Computed values

Task: estimate the HSE06 result for monoclinic Ca2MgAsClI2 (space group Pm) (remark: doubtful).
Answer: direction-averaged hole mass m_h (harmonic mean) 1.082 mₑ

Task: estimate the PBEsol result for ZrTiVO (space group Immm).
Answer: bulk modulus B 171 GPa

Q: What does PET-MAD-S 1.6 (machine-learned potential) give for trigonal Zn3S2Te (space group P3m1) (-1.5% biaxial strain in (0001), no Poisson relaxation)?
A: The elastic strain energy is 4.917 meV per atom and the ⟨σ_∥⟩ (tension positive) is -2.418 GPa.

Task: estimate the r2SCAN+D3(BJ)-ATM result for monoclinic SrTiO3 (space group P21/m).
Answer: heat of formation -3.39 eV/atom
In experiments on SrTiO3 (perovskite, Pm-3m), the formation enthalpy is -1653 kJ/mol (galvanic cell measurements).

Q: What does PBEsol give for hexagonal HfNiGe (space group P63mc)?
A: The heat of formation is -0.79 eV/atom.

Q: What does rev-vdW-DF2 give for monoclinic YWN3 (space group Pm)?
A: The computed minimum direct band gap is 0.884 eV.

Task: estimate the PBEsol result for TeO2 (space group C2) (-1.5% biaxial strain in the (100) plane) (remark: doubtful: it relaxed to a cell whose proportions differ from the given one's by over 8%).
Answer: elastic strain energy 1.554 meV per atom and ⟨σ_∥⟩ (tension positive) -1.121 GPa

Q: What does LDA give for MgZn3S3Te (space group P3m1) (remark: doubtful: it includes the strain energy of another functional's geometry)?
A: The heat of formation is -0.86 eV/atom.

Task: estimate the r²SCAN result for monoclinic La2AgP2O (space group C2/m).
Answer: a-axis length 15.31 Å, unit-cell edge length b 4.341 Å, c-axis lattice parameter 10.16 Å, ρ 6.048 g cm⁻³, ⟨d_NN⟩ 2.400 Å and conventional unit cell angle β 131.0 deg

Q: What does MACE-MPA-0 (machine-learned potential) give for tetragonal Ba2NbSnO6 (space group P4/mmm) (remark: without LO-TO splitting)?
A: The highest phonon wavenumber at q = 0 (without LO–TO splitting) is 497 1/cm.

Task: estimate the r²SCAN result for tetragonal ordered Mg0.5Hg0.5S (space group P-4m2).
Answer: direction-averaged hole mass m_h (harmonic mean) 0.422 mₑ

Task: estimate the LDA+SOC result for orthorhombic Ga3InAs2Sb2 (space group Pmm2).
Answer: elastic-constant Debye temperature T_D 260.3 K

Task: estimate the r2SCAN+rVV10 result for orthorhombic Cu2CdGeS2Se2 (space group Fmm2).
Answer: electron band mass 0.09 mₑ

Task: estimate the r²SCAN result for cubic GaSb.
Answer: atomic volume 28.8 Å³ per atom

Q: What does MS-PBEl give for tetragonal MgYSn2 (space group I4/mmm) (remark: doubtful: it includes the strain energy of another functional's geometry)?
A: The heat of formation is -0.50 eV/atom.

Task: estimate the PET-OMat-S (machine-learned potential) result for orthorhombic WCo2 (space group Immm).
Answer: atomic volume 12.3 Å³ per atom

Task: estimate the r²SCAN result for tetragonal Mg2Hf3Cu (space group P4/mmm).
Answer: atomic volume 19.9 Å³ per atom

Q: What does B3LYP give for Ga4AsPSb2 (space group I-4)?
A: The computed band-gap energy is 0.98 eV.

Q: What does SevenNet-l3i5 (machine-learned potential) give for Ti2Cr (space group Cmcm) (-1% biaxial strain in the (001) plane) (remark: without LO-TO splitting)?
A: The highest phonon wavenumber at q = 0 (without LO–TO splitting) is 260 1/cm.

Q: What does BEEF-vdW give for triclinic ordered Ta0.5Nb0.5Mo4 (space group P-1)?
A: The average DOS within approximately ±0.4 eV of the Fermi level is 0.544 states/eV per atom and the mixing enthalpy with respect to I4/m TaMo4 and I4/m NbMo4 is 0.042 meV per atom.

Task: estimate the LDA result for cubic NiSe (space group Fm-3m).
Answer: average DOS within approximately ±0.4 eV of the Fermi level 0.730 states/eV per atom and max. Γ phonon freq. (computed cell) 189.1 1/cm

Q: What does PET-OMat-S+D3(BJ) (machine-learned potential) give for ZrSHCl (space group R3m)?
A: The bulk modulus B is 51 GPa.

Q: What does r²SCAN give for tetragonal Cd3IrAu2 (space group P4/mmm)?
A: The atomic volume is 17.9 Å³ per atom.

Q: What does WC give for cubic Ba2FeH6 (space group Fm-3m)?
A: The heat of formation is -0.52 eV/atom.

Task: estimate the PET-MAD-S 1.6 (machine-learned potential) result for AgInCl4 (space group I-4) (at 3 GPa) (remark: without LO-TO splitting).
Answer: highest phonon wavenumber at q = 0 (without LO–TO splitting) 330 1/cm

Q: What does r²SCAN give for HfV3P2 (space group I4mm) (remark: without LO-TO splitting)?
A: The highest phonon wavenumber at q = 0 (without LO–TO splitting) is 425 1/cm.

Q: What does r²SCAN give for trigonal GaAl2P2As (space group P3m1)?
A: The a-axis length is 3.914 Å, the c-axis lattice parameter is 9.581 Å, the ρ is 3.404 g cm⁻³, the ⟨d_NN⟩ is 2.380 Å, the shortest bond length from P to its first coordination sphere is 2.367 Å and the longest P–neighbour distance in the first coordination sphere is 2.387 Å.

Task: estimate the PBEsol result for orthorhombic Hf2TaMo3 (space group Cmm2).
Answer: atomic volume 17.4 Å³ per atom

Task: estimate the RS-DDH result for rhombohedral Ba2AuO2Br (space group R-3m).
Answer: computed minimum direct band gap 4.411 eV

Task: estimate the EAM (force field) result for CoPdNi4 (space group Cmmm) (+0.75% biaxial strain in the (001) plane).
Answer: elastic strain energy 0.672 meV per atom and ⟨σ_∥⟩ (tension positive) 1.196 GPa

Q: What does DD-r2SCANH give for triclinic CuAg3Si2Se6 (space group P1) (pressure: 0.5 GPa)?
A: The computed minimum direct band gap is 1.931 eV.

Task: estimate the r²SCAN result for tetragonal LaRh2B2C (space group I4/mmm).
Answer: atomic volume 13.0 Å³ per atom